Computed values

HSE06 hybrid DFT predicts that monoclinic BaMgB2O5 (space group C2) (+1% (100) biaxial strain) has a softest optical mode frequency at q = 0 (negative if unstable) of 95.97 cm⁻¹.
r2SCAN meta-GGA gives orthorhombic ordered Ga0.4Al0.6P0.6Sb0.4 (space group Imm2) a softest optical mode frequency at q = 0 (negative if unstable) of 64.26 cm⁻¹, an average lattice thermal conductivity at 300 K of 23.82 W/m-K and a directionally averaged lattice thermal conductivity at 300 K without isotope scattering of 24.26 W/m-K.
AM05 gives trigonal ordered Cd0.5Zn0.5S0.25Te0.75 (space group P3m1) a softest optical mode frequency at q = 0 (negative if unstable) of 22.69 cm⁻¹.
HSE06 hybrid DFT predicts that monoclinic Ge5C3 (space group Cm) has a softest optical mode frequency at q = 0 (negative if unstable) of 82.78 cm⁻¹.
HSE06+D3 gives orthorhombic YTeI (space group Pmmn) a softest optical mode frequency at q = 0 (negative if unstable) of 42.31 cm⁻¹.
DFT (PBEsol) predicts that orthorhombic La2Cu2Sn (space group Immm) has a softest optical mode frequency at q = 0 (negative if unstable) of 75.62 cm⁻¹, an electron-phonon coupling strength λ of 0.504 and an electronic mean free path at T = 300 K of 3.636 nm.
r2SCAN meta-GGA predicts that monoclinic Au4AgIn (space group C2/m) (-1.6% axial strain in the [001] direction) has a softest optical mode frequency at q = 0 (negative if unstable) of 40.84 cm⁻¹.
DFT (PBEsol) predicts that orthorhombic AlB2PAs2 (space group Imm2) (+2.4% axial strain in the [010] direction) has a softest optical mode frequency at q = 0 (negative if unstable) of 141.4 cm⁻¹, an average lattice thermal conductivity at 300 K of 91.28 W/m-K and a directionally averaged lattice thermal conductivity at 300 K without isotope scattering of 92.14 W/m-K.
r2SCAN meta-GGA predicts that HfMoSn2S8 (space group C2/m) (+0.75% biaxial strain in the (010) plane) has a softest optical mode frequency at q = 0 (negative if unstable) of -91.78 cm⁻¹.
HSE06 hybrid DFT predicts that orthorhombic Cd3Cu (space group Pmm2) has a softest optical mode frequency at q = 0 (negative if unstable) of 61.26 cm⁻¹.
MACE-MPA-0 (machine-learned potential) predicts that monoclinic Hf3SnS8 (space group P2) has a softest optical mode frequency at q = 0 (negative if unstable) of 41.98 cm⁻¹.
DFT (PBEsol) predicts that orthorhombic Ba2CuO3 (space group Immm) (+0.5% axial strain in the [001] direction) has a softest optical mode frequency at q = 0 (negative if unstable) of 88.53 cm⁻¹.
DFT (PBEsol) predicts that trigonal AcCuTeO6 (space group P312) has a softest optical mode frequency at q = 0 (negative if unstable) of 99.98 cm⁻¹.
r2SCAN+D3(BJ) predicts that rhombohedral GaS (space group R-3m) (-1% axial strain in the [0001] direction) has a softest optical mode frequency at q = 0 (negative if unstable) of 82.32 cm⁻¹, an average lattice thermal conductivity at 300 K of 23.06 W/m-K, a κ_L perpendicular to c at 300 K of 32.97 W/m-K, a lattice thermal conductivity parallel to c (300 K) of 3.240 W/m-K and a directionally averaged lattice thermal conductivity at 300 K without isotope scattering of 24.31 W/m-K. Measurements on unstrained GaS (P63/mmc) find a thermal conductivity of 10 W/(m K) (single crystal, in the basal plane, 295 K, steady-state heat flow).
HSE06 hybrid DFT predicts that orthorhombic HfS2 (space group Pnma) has a softest optical mode frequency at q = 0 (negative if unstable) of 43.41 cm⁻¹.
r2SCAN meta-GGA gives monoclinic Rb3BAs2 (space group C2/c) (+5.4% shear deformation between [001] and [010]) a softest optical mode frequency at q = 0 (negative if unstable) of 41.74 cm⁻¹, an orientationally averaged electronic relative permittivity ε_r,∞ of 4.203 and a polarization-averaged long-wavelength refractive index of 2.050.
r2SCAN meta-GGA gives rhombohedral K2ZnGeCl6 (space group R3) (+1.5% (10-10) biaxial strain) a softest optical mode frequency at q = 0 (negative if unstable) of 30.78 cm⁻¹.
SOGGA gives wurtzite CdO a softest optical mode frequency at q = 0 (negative if unstable) of 54.40 cm⁻¹.
DFT (PBEsol) predicts that tetragonal SrPdCuGe2 (space group I-4m2) (at a pressure of 4 GPa) has a softest optical mode frequency at q = 0 (negative if unstable) of 50.65 cm⁻¹.
r2SCAN meta-GGA gives monoclinic Sc2B2O4SeS (space group Cm) a softest optical mode frequency at q = 0 (negative if unstable) of 92.12 cm⁻¹, an orientationally averaged electronic relative permittivity ε_r,∞ of 4.628 and a polarization-averaged long-wavelength refractive index of 2.151.
SOGGA predicts that L12 Ni3Co (space group Pm-3m) (+2.4% (001) biaxial strain) has a softest optical mode frequency at q = 0 (negative if unstable) of 182.6 cm⁻¹.
MACE-MPA-0 (machine-learned potential) gives rhombohedral ordered In0.8Ga0.2P0.6Sb0.4 (space group R3m) (at a pressure of 4 GPa) a softest optical mode frequency at q = 0 (negative if unstable) of 25.38 cm⁻¹.
r2SCAN+rVV10 predicts that trigonal ordered W0.25Mo0.75S1.5Te0.5 (space group P3m1) (-1.2% (0001) biaxial strain) has a softest optical mode frequency at q = 0 (negative if unstable) of 18.02 cm⁻¹.
DFT-LDA predicts that trigonal Mg2LuAs2 (space group P-3m1) has a softest optical mode frequency at q = 0 (negative if unstable) of 127.1 cm⁻¹.
r2SCAN+rVV10 predicts that Ge2SSe2Te (space group P3m1) (on the lattice of Zr2SSe2Te) has a softest optical mode frequency at q = 0 (negative if unstable) of 17.93 cm⁻¹.
DFT-LDA gives In3P2As (space group Pmn21) a softest optical mode frequency at q = 0 (negative if unstable) of 44.20 cm⁻¹.
DFT-LDA predicts that cubic NbO (space group Pm-3m) (+3% (110) biaxial strain) has a softest optical mode frequency at q = 0 (negative if unstable) of 131.7 cm⁻¹.
PET-OMAD-S (machine-learned potential) gives tetragonal ZnInGaSe4 (space group I-4) a softest optical mode frequency at q = 0 (negative if unstable) of 66.74 cm⁻¹.
PET-OMat-S (machine-learned potential) predicts that Ti3Ta2NbMn3Ru3 (space group Cmm2) has a softest optical mode frequency at q = 0 (negative if unstable) of 110.5 cm⁻¹.
HISS gives CoZnSn2O6 (space group R3) a softest optical mode frequency at q = 0 (negative if unstable) of 128.1 cm⁻¹.
DFT (PBEsol) gives tetragonal VIrGa (space group I4mm) a softest optical mode frequency at q = 0 (negative if unstable) of 149.4 cm⁻¹, a basal-plane resistivity due to electron-phonon scattering at 300 K of 43.59 micro-ohm cm, a phonon-limited electrical resistivity ρ_c at 300 K of 24.40 micro-ohm cm, an electron-phonon coupling strength λ of 0.521 and an electronic mean free path at T = 300 K of 4.229 nm.
PET-OMAD-S (machine-learned potential) predicts that orthorhombic SrCuO2 (space group Cmcm) has a softest optical mode frequency at q = 0 (negative if unstable) of 84.50 cm⁻¹.